DFT results

Within DFT (PBEsol), PZT 50/50 (Pb₂ZrTiO₆) (R3m) is found to have a crystallographic density D_x of 8.097 g/cm3, a mean nearest-neighbor separation of 2.057 angstrom, a unit-cell edge length a of 5.707 angstrom, a lattice constant c of 14.17 angstrom and a shortest Pb–X distance (X any atom) of 2.460 angstrom.
Ga₂Al₃P₂As₃ (R3m) was studied in DFT (PBE), where its crystallographic density D_x equals 3.746 g/cm3, its mean nearest-neighbor separation equals 2.427 angstrom, its unit-cell edge length a equals 3.991 angstrom, its lattice constant c equals 48.90 angstrom and its mean bond length between the Ga site and its 4 nearest neighbours equals 2.444 angstrom.
YInSc4Al2N8 (Cm) was studied in DFT (PBE), where its crystallographic density D_x equals 4.040 g/cm3, its mean nearest-neighbor separation equals 2.024 angstrom, its unit-cell edge length a equals 13.57 angstrom, its unit-cell parameter b equals 6.856 angstrom, its lattice constant c equals 4.856 angstrom and its angle between the a and c axes of the conventional cell equals 90.24 °.
L12 AuPd₃ was studied in DFT (PBEsol), where its crystallographic density D_x equals 14.18 g/cm3, its mean nearest-neighbor separation equals 2.775 angstrom, its unit-cell edge length a equals 3.925 angstrom and its mean bond length between the Pd site and its 12 nearest neighbours equals 2.775 angstrom.
TiCoGa₅ (P4/mmm) was studied in DFT (PBE), where its crystallographic density D_x equals 6.985 g/cm3, its mean nearest-neighbor separation equals 2.539 angstrom, its unit-cell edge length a equals 4.084 angstrom, its lattice constant c equals 6.490 angstrom and its mean bond length between the Ti site and its 12 nearest neighbours equals 2.834 angstrom.
Within PBE+D3(BJ), WTi₂ReS₈ (P3m1) is found to have a crystallographic density D_x of 5.643 g/cm3, a mean nearest-neighbor separation of 2.406 angstrom, a unit-cell edge length a of 3.235 angstrom, a lattice constant c of 23.45 angstrom and a mean bond length between the Ti site and its 6 nearest neighbours of 2.409 angstrom.
Within DFT (PBEsol), rock-salt SnAs (Fm-3m) is found to have a crystallographic density D_x of 6.887 g/cm3, a mean nearest-neighbor separation of 2.858 angstrom, a unit-cell edge length a of 5.716 angstrom and a mean bond length between the Sn site and its 3 nearest neighbours of 2.858 angstrom. Measurements on it find a = 5.723 Å (NaCl-type, X-ray powder diffraction).
Within DFT (PBEsol), SrAlSi (P6̄m2) is found to have a crystallographic density D_x of 3.268 g/cm3, a mean nearest-neighbor separation of 2.759 angstrom, a unit-cell edge length a of 4.242 angstrom, a lattice constant c of 4.652 angstrom and a mean bond length between the Si site and its 3 nearest neighbours of 2.449 angstrom.
Within PBE+D3(BJ), TaReS₂Se₂ (P3m1) is found to have a crystallographic density D_x of 8.532 g/cm3, a mean nearest-neighbor separation of 2.467 angstrom, a unit-cell edge length a of 3.326 angstrom, a lattice constant c of 11.97 angstrom and a mean bond length between the Ta site and its 6 nearest neighbours of 2.521 angstrom.
aluminum phosphate (AlPO₄) (I4̄2m) was studied in PBE+D3(BJ), where its crystallographic density D_x equals 2.768 g/cm3, its mean nearest-neighbor separation equals 1.609 angstrom, its unit-cell edge length a equals 5.492 angstrom, its lattice constant c equals 4.851 angstrom and its mean bond length between the O site and its 2 nearest neighbours equals 1.697 angstrom. Measurements on AlPO4 (berlinite, P3121) find a density of 2.57 g/cm³.
SrNbO3 (Cmcm) was studied in DFT (PBEsol), where its crystallographic density D_x equals 6.046 g/cm3, its mean nearest-neighbor separation equals 2.145 angstrom, its unit-cell edge length a equals 3.087 angstrom, its unit-cell parameter b equals 10.66 angstrom, its lattice constant c equals 7.632 angstrom and its shortest Nb–X distance (X any atom) equals 1.993 angstrom.
MgHgZn₃S₅ (R3m) was studied in DFT (PBEsol), where its crystallographic density D_x equals 4.585 g/cm3, its mean nearest-neighbor separation equals 2.354 angstrom, its unit-cell edge length a equals 3.892 angstrom, its lattice constant c equals 48.16 angstrom and its mean bond length between the Mg site and its 4 nearest neighbours equals 2.417 angstrom.
Within DFT (PBEsol), Ta₂AlN₃ (P6̄) is found to have a crystallographic density D_x of 11.11 g/cm3, a mean nearest-neighbor separation of 2.061 angstrom, a unit-cell edge length a of 5.128 angstrom, a lattice constant c of 2.828 angstrom and a mean bond length between the Al site and its 6 nearest neighbours of 2.097 angstrom.
Within DFT (PBE), chalcopyrite zinc tin phosphide (I4̄2d) is found to have a crystallographic density D_x of 4.395 g/cm3, a mean nearest-neighbor separation of 2.437 angstrom, a unit-cell edge length a of 5.702 angstrom, a lattice constant c of 11.44 angstrom and a mean bond length between the Sn site and its 4 nearest neighbours of 2.547 angstrom. As measured, it has a density of 4.53 g/cm³ (chalcopyrite, from lattice constants) and a = 5.65, c = 11.3 Å.
Within DFT (PBEsol), PdAuGe2 (Pmn21) is found to have a crystallographic density D_x of 10.78 g/cm3, a mean nearest-neighbor separation of 2.553 angstrom, a unit-cell edge length a of 3.825 angstrom, a unit-cell parameter b of 5.711 angstrom, a lattice constant c of 6.327 angstrom and a mean bond length between the Pd site and its 10 nearest neighbours of 2.788 angstrom.
GeSiO₃ (Amm2) was studied in DFT (PBE), where its crystallographic density D_x equals 4.055 g/cm3, its mean nearest-neighbor separation equals 1.766 angstrom, its unit-cell edge length a equals 3.009 angstrom, its unit-cell parameter b equals 5.839 angstrom and its lattice constant c equals 6.932 angstrom.